First-principles data

PBE+U predicts that LiMnHf₂F₁₁ (No. 8) has a net magnetization of 0.3 μB/atom.
PBE gives a 2D sheet of TiPt₂S₂Se₄ (+2% uniaxial strain along the shortest lattice vector) (remark: doubtful) a VBM depth below vacuum of 5.6 eV.
optB88-vdW gives BiGaSe2Te (R3m) (remark: doubtful: it includes the strain energy of another functional's geometry) a formation energy of -0.3 eV per atom.
PBEsol gives BaZrO₃ (No. 63) (lattice parameters set to SrZrO₃ values) a calculated energy band gap of 3.4 eV. As measured, unstrained BaZrO3 (cubic perovskite, Pm-3m) has a band gap of 5.3 eV.
MACE-MPA-0 (machine-learned potential) predicts that HfSiN₂O (No. 9) has a G_VRH of 52.19 GPa, a VRH Young's modulus of 136.9 GPa, a ν_VRH of 0.311, a longitudinal sound speed in the polycrystalline material of 5.899 km s⁻¹, a v_t (polycrystal) of 3.088 km s⁻¹ and a Debye temperature from elastic constants of 415.1 K.
revPBE gives HfTaNbSe₆ (No. 156) an average DOS within approximately ±0.2 eV of the Fermi level of 0.488 states/eV per atom.
PBE gives TiNbO₄ (No. 4) an average DOS within approximately ±0.4 eV of the Fermi level of 0.348 states/eV per atom, a DOS spin polarization near E_F of 42.30 % and a largest atomic spin magnetic moment of 0.682 μ_B.
SCAN predicts that SnMoSe₂Te₂ (No. 187) (remark: doubtful: it includes the strain energy of another functional's geometry) has a formation energy of -0.2 eV per atom.
LDA predicts that rock-salt CsCl (No. 225) (remark: without LO-TO splitting) has an ω_max(Γ) of 114 1/cm. Experimentally, CsCl (Pm-3m) has a highest zone-centre phonon of 101 cm⁻¹ (film, far-infrared transmission).
PBE predicts that HfSiO₄ (No. 216) has a formation energy of -3.1 eV per atom. Experiment gives HfSiO4 (I41/amd) a formation enthalpy of -2050 kJ/mol (powder, 298 K, drop solution calorimetry).
WC gives TiSiO₄ (No. 164) a V/N of 20 Å³ per atom.
PBE+SOC gives A-type Y₂O₃ (No. 164) (P = 2.5 GPa) a CBM effective mass of 0.80 m_e.